Experiment gives AgInO2 (R-3m) a smallest direct gap of 3.0 eV (3-layer polytype, powder, diffuse reflectance). With DFT (LDA), we obtain for 3R-silver indium oxide a theoretical E<sub>g</sub> (direct) of 1.060 eV. With DFT-PBEsol, we obtain for LiAgIn<sub>2</sub>Se<sub>4</sub> [I-4, tetragonal] (+1% biaxial strain in the (100) plane) a CBM effective mass of 0.10 m_0. With PET-OMat-S (machine-learned potential), we obtain for eta2-AlCu (+2.25% biaxial strain in the (001) plane) an energy relative to the unstrained structure of 8.855 meV/atom and a mean in-plane normal stress in the tension-positive convention of 4.333 GPa. Calculations on VCrIr<sub>10</sub> [Imm2, orthorhombic] with DFT-r2SCAN yield a DOS within ~0.4 eV of E<sub>F</sub> of 0.854 states/eV per atom. With DFT-r2SCAN, we obtain for Pb<sub>2</sub>CdSnS<sub>4</sub> [R-3m, rhombohedral] an E<sub>f</sub> of -0.62 eV/atom. With HSEsol, we obtain for C<sub>10</sub>H<sub>12</sub>P<sub>2</sub>O<sub>4</sub> [P-1, triclinic] (at 0.5 GPa) a theoretical E<sub>g</sub> (direct) of 4.626 eV. Calculations on ordered WSe<sub>0.25</sub>Te<sub>1.75</sub> [P3m1, trigonal] with r2SCAN+rVV10 (remark: doubtful) yield a hole effective mass (harmonic mean over directions) of 1.280 m_0. Calculations on Sc3HfZn4 [P4/mmm] with DFT-HSE06 yield a DOS within ~0.2 eV of E<sub>F</sub> of 0.532 states/eV per atom, a Voigt–Reuss–Hill shear modulus of 53.39 GPa, a modulus of elasticity (Hill average) of 132.9 GPa, an elastic stiffness coefficient c<sub>11</sub> of 123.6 GPa, an elastic stiffness coefficient c<sub>12</sub> of 69.12 GPa and an elastic stiffness coefficient c<sub>13</sub> of 67.59 GPa. Calculations on Co<sub>5</sub>Ge<sub>3</sub> [Cmmm, orthorhombic] with DFT-PBEsol yield a magnetic moment of 0.09 μB per atom. Calculations on KLaHf2O6 [P4/mmm] with DFT-PBEsol yield an atomic volume of 13.6 Å³/atom. With SevenNet-l3i5 (machine-learned potential), we obtain for Ni<sub>8</sub>Ge [I4/mmm, tetragonal] an atomic volume of 11.1 Å³/atom. With r2SCAN+rVV10, we obtain for C<sub>4</sub>H<sub>9</sub>PO<sub>4</sub>S [Pc, monoclinic] (remark: doubtful) a CBM effective mass of 2.94 m_0. Calculations on CoNi<sub>6</sub>Sb [P4/mmm, tetragonal] (+0.5% biaxial strain in the (110) plane) with DFT-PBEsol yield a magnetic moment of 0.51 μB per atom. With optB88-vdW, we obtain for MnB<sub>2</sub>GeO<sub>6</sub> [R-3, rhombohedral] (no spin) (remark: doubtful: it includes the strain energy of another functional's geometry) an energy relative to the FM-initialized state of 2039 meV per Mn atom. With HSE06+D3(BJ), we obtain for C<sub>10</sub>H<sub>8</sub>Br<sub>2</sub>Cl<sub>2</sub>N<sub>2</sub>Pt [P-1, triclinic] (at 4 GPa) a lowest ω<sub>opt</sub>(Γ) (< 0 if imaginary) of 53.51 cm⁻¹. With DFT-r2SCAN, we obtain for Zr<sub>3</sub>Se [Cmcm, orthorhombic] (+1.5% uniaxial strain along [010]) a DOS within ~0.2 eV of E<sub>F</sub> of 0.591 states/eV per atom, an energy relative to the unstrained structure of 2.321 meV/atom and a tension-positive uniaxial stress of 2.234 GPa. Calculations on YBiC<sub>3</sub>N<sub>6</sub> [Cm, monoclinic] with TASK (remark: doubtful) yield a CBM effective mass of 0.69 m_0. Calculations on C4O2Se4 [P21/c] with EV93 yield a CBM effective mass of 2.04 m_0. With DFT (LDA), we obtain for ScTiP2 [R-3m] an E<sub>f</sub> of -1.41 eV/atom. With LAK, we obtain for Ta2Sn3Te10 [P-3m1] a DOS within ~0.4 eV of E<sub>F</sub> of 0.439 states/eV per atom. Calculations on NbSn<sub>2</sub>PtTe<sub>7</sub>Se [Pm, monoclinic] with DFT-r2SCAN yield a DOS within ~0.4 eV of E<sub>F</sub> of 0.497 states/eV per atom. With DFT-HSE06, we obtain for Sr<sub>2</sub>SO [Pmma, orthorhombic] a theoretical electronic band gap of 2.35 eV. Calculations on Ba<sub>4</sub>Pd [Pm-3m, cubic] (on the lattice of Ba4Ni) with r2SCAN+rVV10 yield a DOS within ~0.2 eV of E<sub>F</sub> of 0.788 states/eV per atom. With revTPSS, we obtain for SbSe2 [Pa-3] a DOS within ~0.4 eV of E<sub>F</sub> of 0.817 states/eV per atom.